According to SevenNet-l3i5 (machine-learned potential), Cd2HgF6 [Immm] (under biaxial strain of +1% in the (100) plane) has a volume per atom of 14.3 Å³/atom.
According to PW91, Mg2SSe [R3m] has a volume per atom of 25.5 Å³/atom.
At the EAM (force field) level, FePtNi6 [Fm-3m] (uniaxially strained by -3% along [111]) shows a volume per atom of 10.9 Å³/atom.
According to PET-OMAD-S (machine-learned potential), ZrTa6C7 [R-3m] (uniaxially strained by -2% along [0001]) has a volume per atom of 11.1 Å³/atom.
At the PET-OMat-S+D3(BJ) (machine-learned potential) level, SnSSe [P3m1] (P3m1 atomic arrangement with 20% mixed pairs) shows a volume per atom of 24.1 Å³/atom.
According to Tersoff (force field), SiGe [Cc] (-1% biaxial strain in the (010) plane) has a volume per atom of 21.0 Å³/atom.
According to PET-MAD-S 1.6 (machine-learned potential), In3NAsSb [P3m1] has a volume per atom of 25.5 Å³/atom.
At the PBE level, Te2SeO9 [P-3m1] shows a volume per atom of 13.6 Å³/atom.
According to MACE-MPA-0 (machine-learned potential), K3Bi [Fm-3m] (at 2 GPa) has a volume per atom of 35.7 Å³/atom. Experiment gives K3Bi (P63/mmc) at ambient pressure a volume of 45.17 Å³/atom (diffraction).
According to LDA, ilmenite (TiFeO3) has a volume per atom of 9.8 Å³/atom. Experiment gives it a volume of 10.53 Å³/atom (diffraction).
According to LDA, LaNiGa2 [Cmmm] (3 GPa) has a volume per atom of 18.2 Å³/atom.
At the PBE level, CoCuIn [P3m1] shows a volume per atom of 14.5 Å³/atom.
At the PBEsol level, Mo3P (trimolybdenum phosphide) [I-42m] (uniaxially strained by -1.6% along [100]) shows a volume per atom of 14.2 Å³/atom. Experimentally, unstrained Mo3P (I-42m) has a volume of 14.46 Å³/atom (173 K, diffraction).
At the PET-OMAD-S (machine-learned potential) level, LaPd2Si2 [I4/mmm] shows a volume per atom of 17.7 Å³/atom.
According to PBE, Sc2GaAlN4 [R3m] (6 GPa) has a volume per atom of 10.1 Å³/atom.
According to PBEsol, Sc3RuC4 [Immm] has a volume per atom of 11.2 Å³/atom. Experiment gives it a volume of 11.51 Å³/atom (293 K, diffraction).
According to rev-vdW-DF2, PtMoSe4 [P2/m] has a volume per atom of 21.2 Å³/atom.
At the PBE level, anatase (titania) shows a volume per atom of 11.7 Å³/atom. When it is measured, the volume is 12.01 Å³/atom (diffraction).
According to LDA, Zr3O [R32] has a volume per atom of 17.0 Å³/atom. Experiment gives Zr3O (R-3c) a volume of 17.83 Å³/atom (diffraction).
According to r2SCAN, LaSr4 [R-3m] has a volume per atom of 51.7 Å³/atom.
According to r2SCAN, CSi2 [C2/m] has a volume per atom of 11.7 Å³/atom.
At the SevenNet-0 (machine-learned potential) level, Zn5Se3Te2 [Imm2] (uniaxially strained by +1% along [001]) shows a volume per atom of 25.9 Å³/atom.
At the PBE+D3(BJ) level, AlSb (aluminum antimonide) shows a volume per atom of 29.5 Å³/atom. Experimentally, it has a volume of 28.86 Å³/atom (diffraction).
At the r2SCAN level, rock-salt LiCl [Fm-3m] shows a volume per atom of 16.5 Å³/atom. Experimentally, it has a volume of 17.00 Å³/atom (diffraction).
At the PBEsol level, Hf2ZrTiO8 [Cm] (-2% biaxial strain in the (010) plane) shows a volume per atom of 12.9 Å³/atom.
According to non-SCC DFTB (tight binding), β-quartz silicon dioxide (6 GPa) has a volume per atom of 12.5 Å³/atom. In the lab, SiO2 (P6222) at ambient pressure shows a volume of 13.23 Å³/atom (diffraction).
According to rev-vdW-DF2, AgLiTa2S6 [Cmmm] (4.5 GPa) has a volume per atom of 19.1 Å³/atom.
According to PET-OMat-S (machine-learned potential), TiVSi4 [Amm2] (-1.2% biaxial strain in the (010) plane) has a volume per atom of 13.5 Å³/atom.
At the r2SCAN level, HfTiO4 [Pc] (-1.5% uniaxial strain along [001]) shows a volume per atom of 10.6 Å³/atom.
According to PET-OMat-S (machine-learned potential), Fe2SbTe [P-6m2] (uniaxially strained by -0.8% along [0001]) has a volume per atom of 18.0 Å³/atom.
According to PBEsol, In2AlAs2Sb [Imm2] (uniaxially strained by -2% along [001]) has a volume per atom of 28.3 Å³/atom.
At the PBE level, Si (silicon) shows a volume per atom of 20.4 Å³/atom. In experiments on it, the volume is 20.02 Å³/atom (300 K, diffraction).